Calculations on bismuth scandate (BiScO3) (space group R3c, no. 161) with MS1 yield a V/N of 14 A^3/atom. Measurements on BiScO3 (C2) find a volume of 13.73 Å³/atom (diffraction).
With PET-MAD-S 1.6 (machine-learned potential), we obtain for Sn2SiC (space group P3m1, no. 156) a V/N of 19 A^3/atom.
Calculations on zinc silicate-III with rigid-ion Morse (force field) yield a V/N of 12 A^3/atom. Measurements on Zn2SiO4 (R-3) find a volume of 12.52 Å³/atom (diffraction).
Calculations on Lu3BiO4Br4 (space group I4mm, no. 107) with HSE06+D3(BJ) yield a V/N of 19 A^3/atom.
With DFT (LDA), we obtain for Zr2AuAs4 (space group P-4m2, no. 115) a V/N of 19 A^3/atom.
Calculations on MgTiZnGa (space group Pmmm) with DFT-PBEsol yield a V/N of 16 A^3/atom.
Calculations on SrZrAs2O8 (space group C2/m, no. 12) (at p = 4 GPa) with BEEF-vdW yield a V/N of 15 A^3/atom.
With DFT-PBEsol, we obtain for Mg3Y6Cu2Ni (space group Cmmm, no. 65) ((010) in-plane biaxial strain of +1%) a V/N of 24 A^3/atom.